Compound, Space group, System, Functional, Remark, Result, experiment
SnGe4Se2Te3, Cm, -, DFT-PBEsol, -, elastic Debye temperature 242.3 K, -
K2AgRhH6, "P-3m1, No. 164", -, DFT-PBEsol, -, mean electron mass 0.63 electron masses, -
Mo2GaC MAX phase, -, -, DFT-PBEsol, -, density of states within about 0.2 eV of the Fermi level 0.558 states/eV per atom, -
BiSbS2F2, "Pmn2_1, No. 31", -, optB88-vdW, -, volume 19 Å³ per atom, -
2H-InCuO2, P63/mmc, -, PET-OMAD-S+D3(BJ) (machine-learned potential), -, mean lattice thermal conductivity at 300 K 13.17 W/(m K); lattice thermal conductivity across the c axis at 300 K 12.44 W/(m K); lattice thermal conductivity along the c axis at 300 K 14.63 W/(m K); mean lattice thermal conductivity at 300 K with a single isotope of each element 13.29 W/(m K), -
Ti5GaAl4, P4/mmm, -, DFT-r2SCAN, -, resistivity at 300 K 17 μΩ cm, -
γ-H2CdO2, -, "+3% equibiaxial strain in (001), other strain components zero", GW (G₀W₀@PBEsol), -, calculated smallest direct gap 3.390 eV, -
ZrSi2C3, Imm2, "+3% uniaxial strain along [010], other dimensions held", AM05, -, "energy relative to the unstrained cell 10.69 meV/atom; uniaxial stress, positive in tension 9.571 GPa", -
Cd3ZnSe4, "Cm, No. 8", -, DFT (LDA), -, volume 26 Å³ per atom, -
CaRhSn, P4/nmm, -, MACE-MPA-0 (machine-learned potential), -, bulk modulus 43 GPa, -
MnPt7, "I4/mmm, No. 139", -, DFT-r2SCAN, -, net moment 0.0 μB per atom, -
AlRu, "P4/mmm, No. 123", -, DFT-PBEsol, -, volume 13 Å³ per atom, AlRu (Pm-3m): volume 13.39 Å³/atom (diffraction)
Bi2O2Te, "I4/mmm, No. 139", -, DFT-HSE06, -, lowest optical phonon at the zone centre (negative if imaginary) 25.34 cm⁻¹, -
Ti3MoRu2, "Cmmm, No. 65", -, optB88-vdW, doubtful: it includes the strain energy of another functional's geometry, energy of formation -0.6 eV per atom, -
ScTiRe4, "F-43m, No. 216", -, DFT-HSE06, doubtful: it includes the strain energy of another functional's geometry, energy of formation -0.3 eV per atom, -
InGa3NP2As, "Pmm2, No. 25", "+3% equibiaxial strain in (001), other strain components zero", DFT-r2SCAN, -, "energy relative to the unstrained cell 21.24 meV/atom; mean in-plane stress, positive in tension 5.440 GPa", -
NaLa2CsTe4, "P2/m, No. 10", -, B3LYP, -, calculated band gap 2.8 eV, -
ScAsSe, I4/mmm, -, DFT-r2SCAN, -, calculated band gap 0.0 eV, -
LiSr2CuAs2, "P-6m2, No. 187", -, vdW-DF-C09, doubtful: it includes the strain energy of another functional's geometry, energy of formation -1.0 eV per atom, -
TaCu2, "P6/mmm, No. 191", -, DFT (LDA), without LO-TO splitting, top optical phonon 265 cm⁻¹, -
TiIr2Ga, "I4/mmm, No. 139", -, DFT-HSE06, -, lowest optical phonon at the zone centre (negative if imaginary) 123.1 cm⁻¹, -
MgZn5S4Te2, "Cm, No. 8", -, DFT-PBEsol, -, volume 23 Å³ per atom, -
HfPd2P2, P-3m1, -, HISS, -, calculated band gap 0.0 eV, -
YRu2GeSi, "I4mm, No. 107", +2% biaxial strain parallel to (001), DFT-r2SCAN, "doubtful: the average over energy may be far from the value at the Fermi level itself, and can even change the other way", density of states within about 0.2 eV of the Fermi level 0.431 states/eV per atom, -
CsK3H4, I4/mmm, at 3 GPa, DFT-r2SCAN, -, static permittivity 9, -
ZnCd2Al2Se6, "P1, No. 1", -, SG4, -, volume 26 Å³ per atom, -
Al3PAs2, "I-4m2, No. 119", 3 GPa, DFT-r2SCAN, -, volume 21 Å³ per atom, -
GdCuO2, "P6_3/mmc, No. 194", 3 GPa, DD-r²SCANH, -, calculated band gap 4.2 eV, -
GeSi3, "Pmma, No. 51", "uniaxially strained by +2% along [100], zero transverse strain", DFT-HSE06, -, calculated band gap 1.0 eV, -
Ta2AsP, "R3m, No. 160", -, MACE-MPA-0 (machine-learned potential), -, elastic constant C44 143.2 GPa; Poisson's ratio (Hill average) 0.286; longitudinal speed of sound in a polycrystal 5.064 km/s; transverse speed of sound in a polycrystal 2.770 km/s; elastic Debye temperature 362.8 K, -
Al2At3, "I4_1/amd, No. 141", -, DFT (LDA), doubtful, energy of formation 0.0 eV per atom, -
HfZrGe2O8, "Cm, No. 8", 5 GPa, DFT-r2SCAN, -, lattice constant a 10.64 Å; lattice constant b 3.800 Å; lattice constant c 7.571 Å; density 6.303 g/cm³; mean distance to the nearest neighbour 1.895 Å; shortest distance from O to its first shell of neighbours 1.844 Å, -